DFT results

1. monoclinic KNaTa2S6 in Cm: LDA calculated band gap 0.21 eV
2. L12 Pt3Ag in Pm-3m, rhodium replacing silver (Rh_Ag), substitution level 1/8: r²SCAN energy of substitution -0.16 eV
3. orthorhombic Fr2CrSe2 in Ibam: GGA-PBEsol cell parameter a 7.452 Å, unit-cell parameter b 14.57 Å, unit-cell edge length c 6.698 Å
4. rhombohedral Hf2CN in R3m: LDA density of states within about 0.4 eV of the Fermi energy 0.341 states/eV per atom
5. monoclinic CdSnO3 (cadmium metastannate) in P21/m, (010) facet, t_film = 6.5 Å: LDA calculated minimum direct band gap 1.008 eV [lab value: bulk CdSnO3 (Pnma): band gap = 3.0 eV (powder)]
6. rhombohedral Cd7STe6 in R3m, gallium replacing cadmium (Ga_Cd) (site 5 of 7), substitution level 1/21: r²SCAN (remark: doubtful: the k-mesh, or the interpolation on it, may be too coarse) mean dopant–neighbour distance over the 4 closest atoms 2.648 Å
7. tetragonal BeHgS2 in I-42d, (110) facet, t_film = 7.7 Å: WC (remark: doubtful: it includes the strain energy of another functional's geometry) surface energy 0.42 J/m^2
8. half-Heusler MgPdSb, (110) facet, t_film = 6.6 Å: rMGGAC workfunction 4.33 eV